Simulation summary

crystal	symmetry	case	theory	remark	mean atomic volume [Å^3/atom]	expt.
In2BNP2	Cm	-1.5% uniaxial strain along [001]	HISS	-	16.6	-
LiBiTi2O6	P4mm	-	DFT (LDA)	doubtful: it relaxed to a cell whose proportions differ from the given one's by over 8%	11.8	-
V2WMo	Fm-3m	at 6 GPa	DFT-PBEsol	-	13.8	-
CdSnS$_2$	P4/mmm	-	LAK	-	23.7	-
V$_2$CO	P4/mmm	-	r2SCAN+rVV10	not the ground state; doubtful	9.4	-
ordered Mg$_{0.75}$Cd$_{0.25}$O	Cmmm	-	DFT-PBEsol	-	10.4	-
LaNiZn4	P-6m2	-	OFR2	-	16.6	-
Ba2LaNbO6	I4/m	-	DFT-r2SCAN	-	16.1	Ba2LaNbO6 (C2/m): volume 15.61 Å³/atom (300 K, diffraction)
PtB	P63/mmc	-	DFT-HSE06	-	10.9	volume 9.91 Å³/atom (diffraction)
Ta2WRu	Fm-3m	-	DFT-r2SCAN	-	16.3	-
ScSb2O4Cl	P4/mmm	-	PET-OMat-S+D3(BJ) (machine-learned potential)	-	14.5	-
Zn5STe4	I-4	-	r2SCAN+rVV10	-	26.1	-
Y$_2$AlN$_3$	Immm	+0.8% biaxial strain in the (010) plane	DFT-PBEsol	-	12.7	-
PbWO$_3$	Pm$\bar{3}$m	-	DFT-PBEsol	-	12.6	-
In$_3$N$_2$P	P3m1	+3% uniaxial strain along [11-20]	DFT-PBEsol	-	18.6	-
10H-ZnS	-	-0.8% biaxial strain in the (0001) plane	SevenNet-l3i5 (machine-learned potential)	-	20.0	unstrained ZnS (10-layer polytype, P63mc): volume 19.76 Å³/atom (diffraction)
Ba2RuInO6	Fm-3m	+0.5% biaxial strain in the (111) plane	SevenNet-0 (machine-learned potential)	not the ground state	14.5	unstrained Ba2RuInO6 (P-3m1): volume 14.34 Å³/atom (diffraction)
Ga2Al3N3P2	R3m	-	DFT (LDA)	-	13.8	-
NbWMo2	P4/mmm	-	DFT (LDA)	-	15.6	-
WTi$_3$C$_4$	Amm2	-	TM	-	13.0	-
BaZnBiF	P4/nmm	-	DFT (LDA)	-	23.1	-
CuTaN$_2$	R$\bar{3}$m	-	SevenNet-0 (machine-learned potential)	-	10.8	volume 12.38 Å³/atom (293 K, diffraction)
TaMnS$_4$	P2/m	-	rVV10	-	19.4	-
Pb$_2$HgZnTe$_4$	Pmm2	-	DFT-HSE06	-	39.5	-
TiPtCu$_2$	P4/mmm	-	DFT-r2SCAN	-	13.7	-
Zn$_4$OTe$_3$	P$\bar{4}$3m	-	OFR2	-	22.9	-
Heusler Co$_2$MnGa	-	-0.8% uniaxial strain along [110]	DFT-PBEsol	-	11.1	-
ordered Sn$_{0.5}$Ge$_{0.5}$O$_2$	P2$_1$/c	-	rigid-ion Morse (force field)	-	10.0	-
K$_2$PdC$_2$	P$\bar{3}$m1	-	DFT-PBEsol	-	23.2	-
TlSiP	R3m	-	DFT-r2SCAN	-	24.6	-
Sc2IrCu	Fm-3m	-	DFT-PBEsol	-	16.4	-
HfPtS$_3$Se	P3m1	-	rVV10	-	22.0	-